Computed values

When Cu2 Hf1 in P6/mmm is calculated with GGA-PBEsol, the volume is 14.5 Å³ per atom.
We ran PET-MAD-S 1.6 (machine-learned potential) on stannic sulfide in Pna2₁ and found that its volume is 27.9 Å³ per atom.
When As1 B5 P1 Sb3 in R3m is calculated with r²SCAN, the hole mass (harmonic mean over directions) is 0.217 m_e.
When Hg2 Mg1 S4 Zn1 in I4̄2m is calculated with GLLB-SC, the hole mass (harmonic mean over directions) is 0.386 m_e.
When Au1 P1 Sr2 in R3m is calculated with GGA-PBEsol, the formation energy is -0.80 eV per atom.
We ran r²SCAN on Ge1 Ir1 La1 in P6₃/mmc and found that its resistivity from phonons at 300 K (in the basal plane) is 62.24 μΩ cm, its resistivity from phonons at 300 K (along c) is 96.16 μΩ cm, its electron-phonon coupling constant λ is 1.034 and its electrons' mean free path at 300 K is 2.486 nm.
When Al2 B6 Mg1 in R3̄m is calculated with HSE12, the calculated band gap is 0.00 eV.
We ran r²SCAN on Ge5 S2 Sn1 Te4 in Cm and found that its hole mass (harmonic mean over directions) is 0.240 m_e.
We ran GGA-PBEsol on Al1 Au1 Cu1 Ga1 in Cmme (on the lattice of IrCuGaAl) and found that its density of states within about 0.2 eV of the Fermi level is 0.377 states/eV per atom.
When Al3 As4 Ga2 P1 in R3m is calculated with GGA-PBEsol (remark: doubtful), the mean electronic relative permittivity is 10.69, the mean lattice thermal conductivity at 300 K is 27.51 W/(m K), the lattice thermal conductivity across the c axis at 300 K is 32.89 W/(m K), the lattice thermal conductivity along the c axis at 300 K is 16.75 W/(m K), the mean lattice thermal conductivity at 300 K with a single isotope of each element is 27.75 W/(m K) and the long-wavelength refractive index (mean over directions) is 3.270.
We ran PBEsol+SOC on Co2 Ga1 Ge1 Sr2 in P4mm and found that its density of states within about 0.2 eV of the Fermi level is 0.741 states/eV per atom.
We ran WC+SOC on ordered ScGa₀.₅Al₁.₅ in R3̄m and found that its calculated band gap is 0.00 eV.
We ran GGA-PBEsol on Cu1 Ru1 in I4₁/amd (remark: without LO-TO splitting) and found that its highest zone-center phonon frequency is 256 cm⁻¹.
We ran vdW-DF2 on Co1 Fe1 In1 Ti1 in F4̄3m and found that its lowest optical phonon at the zone centre (negative if imaginary) is 201.4 cm⁻¹.
When dilead trioxide in P2₁/c (+2% uniaxial strain along [100]) is calculated with SevenNet-l3i5 (machine-learned potential), the energy relative to the unstrained cell is 1.950 meV/atom and the uniaxial stress, positive in tension is 1.901 GPa.
We ran LDA+SOC on CuPtF6 in R-3 (+2% uniaxial strain along [0001]) and found that its density of states within about 0.2 eV of the Fermi level is 0.682 states/eV per atom, its largest spin moment on one atom is 0.615 μB and its largest orbital moment on one atom, in size is 0.068 μB.
We ran PET-OMat-S (machine-learned potential) on Ge2 Ti2 Y1 in I4/mmm and found that its bulk modulus is 95 GPa.
When Al1 B1 O4 Zn1 in I4̄ (-0.8% biaxial strain in the (001) plane) is calculated with GGA-PBEsol (remark: without LO-TO splitting), the highest zone-center phonon frequency is 937 cm⁻¹.
We ran r²SCAN on Bi1 Cu1 Na2 in Cmcm and found that its mean electron effective mass is 0.39 electron masses.
We ran SCAN+rVV10 on Pd1 S2 Se1 Sn1 in C2/m and found that its formation energy is -0.41 eV per atom.
We ran LDA on Al2 Ga3 In1 P6 in Pmm2 and found that its formation energy is -0.42 eV per atom.
When Cu3 Sc3 Se8 Si1 in P4̄ (-1.2% biaxial strain in the (001) plane) is calculated with HSE, the lattice constant a is 5.741 Å, the lattice constant c is 11.33 Å, the density is 4.380 g/cm³, the mean distance to the nearest neighbour is 2.426 Å, the shortest distance from Cu to its first shell of neighbours is 2.453 Å and the longest distance from Cu to its first shell of neighbours is 2.485 Å.
We ran PET-MAD-S 1.6 (machine-learned potential) on Au1 V5 in Cmmm and found that its lowest optical phonon at the zone centre (negative if imaginary) is 112.7 cm⁻¹.
When Ag1 La1 Mg1 Si2 in F222 is calculated with HSE, the calculated band gap is 0.00 eV.
We ran vdW-DF3-opt1 on AlPSiS in P3m1 and found that its volume is 21.2 Å³ per atom.
When CrSi2 in Fddd (+2% biaxial strain in the (001) plane) is calculated with revM06, the calculated band gap is 2.11 eV. As measured, unstrained CrSi2 (hexagonal C40, P6222) has a band gap of 0.4 eV (quoted from earlier experiments).
We ran GAM on lead monotelluride in P6₃/mmc (-0.8% uniaxial strain along [11-20]) and found that its energy relative to the unstrained cell is 0.318 meV/atom and its uniaxial stress, positive in tension is -0.269 GPa.
We ran HSE on N4 Sr2 Ti1 Zr1 in P4mm (on the lattice of Ba2ZrTiN4) and found that its calculated smallest direct gap is 2.072 eV.
We ran PET-MAD-S 1.6+D3(BJ) (machine-learned potential) on Br1 Cl1 Hg2 I4 in P1 and found that its formation energy is -0.59 eV per atom.
When NbRhPtAg in I-4m2 is calculated with rMS-RPBEl, the formation energy is -0.38 eV per atom.
We ran r²SCAN on Al1 B2 Ga1 O7 Sr1 in R3 (-3% biaxial strain in the (0001) plane) and found that its calculated smallest direct gap is 4.977 eV.
When In3 O6 Sc1 in R3̄ is calculated with MACE-MPA-0 (machine-learned potential), the elastic constant C44 is 63.33 GPa, the Poisson's ratio (Hill average) is 0.326, the longitudinal speed of sound in a polycrystal is 6.130 km/s, the transverse speed of sound in a polycrystal is 3.115 km/s and the elastic Debye temperature is 438.5 K.